Computed values

MgMnZn$_{2}$N in P4/mmm by MACE-MPA-0 (machine-learned potential) (remark: not the ground state) -> second-order elastic constant C$_{44}$ 29.75 GPa, Voigt-Reuss-Hill Poisson ratio ν$_{VRH}$ 0.323, longitudinal wave velocity of the polycrystalline aggregate 4.901 km s⁻¹, v$_{t}$ (polycrystal) 2.507 km s⁻¹, Debye temperature (elastic) 347.4 K
Sr2ScInTe4 in P2/m by r²SCAN -> mean bond length between the Sc site and its 6 nearest neighbours 3.044 Å
Co$_{4}$Al$_{2}$Si$_{3}$Ge in Cm, P = 5 GPa by GGA-PBEsol -> computed band-gap energy 0.00 eV
V$_{2}$Al$_{5}$Fe in Cmmm by r²SCAN -> net magnetic moment μ 0.63 μB/atom
MgZn$_{3}$Se$_{4}$ in Pm by PET-OMAD-S (machine-learned potential) -> energy measured from that of the Cm ordering with an unlike-pair fraction of 42% -1.015 meV per atom
CaTiF$_{6}$ in Fm$\bar{3}$m, under biaxial strain of +2% in the (001) plane by r²SCAN -> strain energy 5.924 meV per atom, average in-plane stress (tensile positive) 3.079 GPa
LiMgFeO$_{3}$ in Imm2, under uniaxial strain of -0.75% in the [001] direction by rigid-ion Morse (force field) -> cell volume per atom 8.8 Å³ per atom
Fe$_{6}$GeSn in P4/mmm by GGA-PBEsol -> net magnetic moment μ 1.42 μB/atom
RhSnTe in P21/c by GGA-PBEsol -> formation energy from the elements -0.52 eV atom⁻¹
Ca2GeO4 in I4/mmm, at 16 GPa by PET-MAD-S 1.6 (machine-learned potential) -> G$_{H}$ 105.0 GPa, Young's modulus (Voigt–Reuss–Hill average) 271.4 GPa, second-order elastic constant C$_{11}$ 378.0 GPa, second-order elastic constant C$_{12}$ 111.8 GPa, second-order elastic constant C$_{13}$ 145.3 GPa, second-order elastic constant C$_{33}$ 409.3 GPa
MnPt in Pmma by r²SCAN -> density of electronic states g(E) within roughly 0.4 eV on either side of the Fermi level 0.369 states/eV per atom, maximum spin magnetic moment on a single atom 4.074 μ_B [measured: MnPt (P4/mmm): ordered moment = 4.3 μB (powder, for Mn, 295 K, neutron diffraction)]
BaSrSnBiO$_{6}$ in F$\bar{4}$3m by GGA-PBEsol -> cell volume per atom 15.1 Å³ per atom
Ba$_{2}$CoPtN in P4/mmm, P = 2 GPa by GGA-PBEsol -> cell volume per atom 21.3 Å³ per atom
CsKTi$_{2}$O$_{12}$I$_{2}$ in C2, under biaxial strain of +2.4% in the (001) plane by DSH -> computed band-gap energy 5.69 eV
Zr$_{3}$TaNb$_{8}$ in R3m, under biaxial strain of +1% in the (10$\bar{1}$0) plane by PET-OMat-S (machine-learned potential) -> cell volume per atom 20.1 Å³ per atom
CoNi$_{3}$Fe$_{2}$ in P3m1 by MACE-MPA-0 (machine-learned potential) -> cell volume per atom 11.4 Å³ per atom
Ni8Al in I4/mmm by GGA-PBEsol -> formation energy from the elements -0.19 eV atom⁻¹
L21 Ni$_{2}$CuSn, +3% axial strain along [110] at fixed cross-section by GGA-PBEsol -> density of electronic states g(E) within roughly 0.2 eV on either side of the Fermi level 0.562 states/eV per atom, Fermi velocity averaged over the Fermi surface 5.970 10⁵ m/s, strain energy 9.134 meV per atom, uniaxial stress σ (positive in tension) 7.281 GPa
scheelite-type PbWO$_{4}$, under uniaxial strain of -0.5% in the [001] direction by GGA-PBEsol -> computed band-gap energy 3.05 eV [measured: unstrained PbWO4 (scheelite, I41/a): band gap = 3.9 eV]
SnCd3Se4 in I4/mmm by r²SCAN -> cell volume per atom 24.0 Å³ per atom
YRu2BP in Cmcm by GGA-PBEsol -> density of electronic states g(E) within roughly 0.2 eV on either side of the Fermi level 0.474 states/eV per atom, G$_{H}$ 76.42 GPa, Young's modulus (Voigt–Reuss–Hill average) 203.3 GPa, Voigt-Reuss-Hill Poisson ratio ν$_{VRH}$ 0.330, longitudinal wave velocity of the polycrystalline aggregate 6.330 km s⁻¹, v$_{t}$ (polycrystal) 3.187 km s⁻¹
Ni$_{3}$N$_{2}$ in R$\bar{3}$c by HSE06 (remark: doubtful: it relaxed to a cell whose proportions differ from the given one's by over 8%) -> cell volume per atom 9.4 Å³ per atom
Mg$_{2}$WMoN$_{4}$ in P$\bar{6}$m2 by GGA-PBEsol -> cell volume per atom 9.6 Å³ per atom
ZrTiSnS$_{6}$ in R3 by PET-MAD-S 1.6+D3(BJ) (machine-learned potential) -> G$_{H}$ 23.17 GPa, Young's modulus (Voigt–Reuss–Hill average) 57.38 GPa, second-order elastic constant C$_{11}$ 125.8 GPa, second-order elastic constant C$_{12}$ 28.64 GPa, second-order elastic constant C$_{13}$ 12.90 GPa, second-order elastic constant C$_{33}$ 34.57 GPa